DFT results

Ti2GaAl [Pmmm] (+1% biaxial strain in the (001) plane) was studied in LAK, where its near-Fermi-level density of states (DOS, window half-width ≈ 0.2 eV) equals 0.691 states/eV per atom. LaLuCO [R3m] (-1.5% uniaxial strain along [0001]) was studied in PBEsol, where its lowest zone-center optical phonon frequency (negative if imaginary) equals -174.7 cm^-1. Within PBEsol, B2 TaRu [Pm-3m] is found to have a near-Fermi-level density of states (DOS, window half-width ≈ 0.2 eV) of 1.489 states/eV per atom. ScTaCdAs [Pmmn] was studied in r2SCAN, where its volume equals 20.6 Å3/atom. Within HSE06@PBE, GeSnO3 [Pm-3m] is found to have a calculated smallest direct gap of 3.698 eV. InNbO4 (indium niobate) [I-4m2] (at 15 GPa) was studied in PET-OMAD-S (machine-learned potential), where its ΔH relative to Cmmm equals 167.6 meV/atom. Within MACE-MPA-0 (machine-learned potential), Y2TaNbO8 [C2] (+2.25% biaxial strain in the (010) plane) is found to have a strain energy Es of 11.83 meV/atom and an average in-plane normal stress (+ tensile, − compressive) of 6.364 GPa. Within LDA, TiSi7C8 [P3m1] is found to have a volume of 10.5 Å3/atom. Within HSE06@PBE, cubic potassium hexafluorosilicate [Fm-3m] is found to have a calculated Eg of 9.45 eV. Measurements on K2SiF6 (Fm-3m) find an optical gap of 9.6 eV (powder, 7.3 K, exciton peak in synchrotron VUV luminescence excitation spectrum). Within HSE06@PBE, GeBi4Te7 [P-3m1] (at 1 GPa) is found to have a calculated Eg of 0.59 eV. In the lab, GeBi4Te7 (P-3m1) at ambient pressure shows a band gap of 0.21 eV (powder, temperature dependence of resistivity in the intrinsic region). Within LDA, Y2ScInN4 [R3m] is found to have a hole effective mass mh* harmonically averaged over directions of 0.422 m₀. Ni2HfTiO6 [R3] (-1.6% biaxial strain in the (0001) plane) was studied in r2SCAN, where its maximum atom-resolved spin moment equals 1.657 Bohr magnetons. In3FeO6 [Pc] was studied in r2SCAN, where its total magnetic moment per atom equals 0.00 Bohr magnetons per atom. Within PET-OMat-S (machine-learned potential), ScAlN2 [C2/m] (-1% uniaxial strain along [001]) is found to have a strain energy Es of 1.125 meV/atom and a σ (uniaxial, tension positive) of -3.586 GPa. Cs2AgBiCl6 (cesium silver bismuth chloride) [Fm-3m] (at 4 GPa) was studied in PW91, where its calculated smallest direct gap equals 2.709 eV. Within PET-OMat-S (machine-learned potential), Co3NiSi4 [R3] is found to have a ΔHf of -0.57 eV per atom.